Computed values

formula & symmetry & lab value & functional & computed minimum vertical gap between the valence and conduction bands [eV] \\
\hline
K3Cu3Th2S7 & Cmcm & optical gap 2.49 eV (at an unstated temperature, by optical spectroscopy) & r²SCAN+rVV10 & 1.57 \\